Simulation summary

When the (0001) surface of Lu₈Y₇SbO₂₄ in P3̄m1 is calculated with r2SCAN (remark: may be polar), the surface energy per unit area is 1.50 J/m^2.
When Pt₂Te₃ in R3̄m is calculated with rev-vdW-DF2, the magnetic moment per atom is 0.00 μB/atom.
We ran HSE06 on Sc₃InS₆ in I4₁/amd and found that its volume is 23.0 Å³/atom.
We ran r2SCAN on the (101̄0) surface of Sc₆ZnTe₂ in P6̄2m (remark: on (10−10), next to Sc) and found that its dissociative chemisorption energy of H₂ with fragments on neighbouring sites at the r²SCAN level is -2.44 eV.
We ran r2SCAN+rVV10 on Hg₈Cd₇MoTe₈S₈ in P1 and found that its ΔHf is -0.31 eV/atom.
We ran r2SCAN+rVV10 on TiV₂O₄ in Cmmm and found that its maximum on-site magnetic moment is 1.91 μB, its volume magnetization μ0M is 0.00 T and its energy of the lowest non-ferromagnetic order relative to the ferromagnetic state is -292 meV per magnetic atom.
We ran DD-RSH-CAM with spin-orbit coupling on zinc rhodium oxide spinel and found that its computed band gap Eg is 3.70 eV. In experiments on it, the band gap is 2.2 eV (spinel, approximate value).
When the (21-31) surface of Ba3SeO6 in R-3 is calculated with r2SCAN, the surface energy per unit area is 0.72 J/m^2.
We ran r2SCAN on the (112) surface of stannite-type Cu₂HgSnTe₄ and found that its surface energy per unit area is 0.33 J/m^2.
We ran r2SCAN on Y₂Ga₃Si in Pmm2 and found that its volumetric mass density is 5.69 g/cc, its energy above the convex hull of competing phases is -5 meV per atom, its cohesive energy of the solid is 4.33 eV/atom and its N(EF) is 0.30 per eV per atom.
We ran r2SCAN on Ag₈PdGa₇O₁₆ in C2/m and found that its maximum on-site magnetic moment is 0.50 μB, its volume magnetization μ0M is 0.00 T and its energy of the lowest non-ferromagnetic order relative to the ferromagnetic state is -16 meV per magnetic atom.
We ran the study of adsorption in the RPA (on RPBE's orbitals and structures) on the (100) surface of β-LiAg in Pm3̄m (sites: 2) and found that its ΔE_RPA(top − best non-top site) for CO is -0.01 eV.
We ran r2SCAN on Sr₃Ag₈ in Immm and found that its volume is 25.1 Å³/atom.
We ran HSE06 on Pb₂PrSbO₆ in R3̄ and found that its volumetric mass density is 8.29 g/cc and its energy above the convex hull of competing phases is 65 meV per atom.
We ran r2SCAN+rVV10 on LaSeS₅ in P1 and found that its depth of the in-gap state of the self-trapped hole is 0.61 eV and its self-trapping energy EST of a hole is 0.17 eV.
We ran r2SCAN+rVV10 on Y2Co2Al in Immm and found that its shear modulus is 32 GPa and its Young's modulus (Y) is 86 GPa.
We ran r2SCAN on the (111) surface of praseodymium dodecaboride (PrB₁₂) in Fm3̄m and found that its surface energy per unit area is 2.86 J/m^2.
We ran r2SCAN+rVV10 on Cu₂GeSe₂S in Cmc2₁ and found that its incompressibility is 75 GPa.
We ran r2SCAN on the (100) surface of strontium gallate (SrGa₂O₄) in P2₁/c and found that its surface energy per unit area is 1.10 J/m^2.
When the (001) surface of Ba₂InO₃Br in P4/nmm is calculated with r2SCAN, the surface energy per unit area is 0.09 J/m^2.
We ran r2SCAN on CuMg₂GaS₄ in I4̄2m and found that its volume is 20.5 Å³/atom.
When CCPS (CuCrP₂S₆) in C2 is calculated with r2SCAN+rVV10 (remark: the magnetic order is undecided), the magnetic moment per atom is 0.00 μB/atom.
When CaSnTeO₆ in P312 is calculated with the study of doping limits (r2SCAN, against HSE06's band edges), the n-type doping limit below the conduction band minimum is 0.23 eV and the p-type doping limit above the VBM is 2.07 eV.
We ran r2SCAN on LaCu₄Ag in Cmmm and found that its incompressibility is 102 GPa.
When the (213) surface of scheelite-type silver pertechnetate in I4₁/a is calculated with the study of adsorption in HSE06 (starting from r2SCAN's structures), the energy of adsorption of CO from the Heyd–Scuseria–Ernzerhof (HSE06) functional is -0.36 eV.
We ran RPBE on the (110) surface of Pd2AuHg in Fm-3m and found that its surface energy per unit area is 0.70 J/m^2.
We ran TASK on lithium scandium bromide (Li₃ScBr₆) in C2 and found that its computed band gap Eg is 4.16 eV.
We ran optB86b-vdW on Y3C2 in P-3m1 and found that its magnetic moment per atom is 0.00 μB/atom.
We ran r2SCAN+rVV10 on KSbSe₂ in P1̄ and found that its volume is 30.3 Å³/atom. Experiment gives it a volume of 30.48 Å³/atom (diffraction).
We ran r2SCAN on the (100) surface of zirconium nitride fluoride (ZrNF) in P2₁/c and found that its ionization potential is 5.64 eV.
We ran r2SCAN+rVV10 on ZnInAsSe in R3m and found that its volumetric mass density is 5.44 g/cc, its energy above the convex hull of competing phases is 49 meV per atom and its cohesive energy of the solid is 3.07 eV/atom.
When Hf₁₅SnO₃₂ in P1 is calculated with r2SCAN, the magnetic moment per atom is 0.00 μB/atom.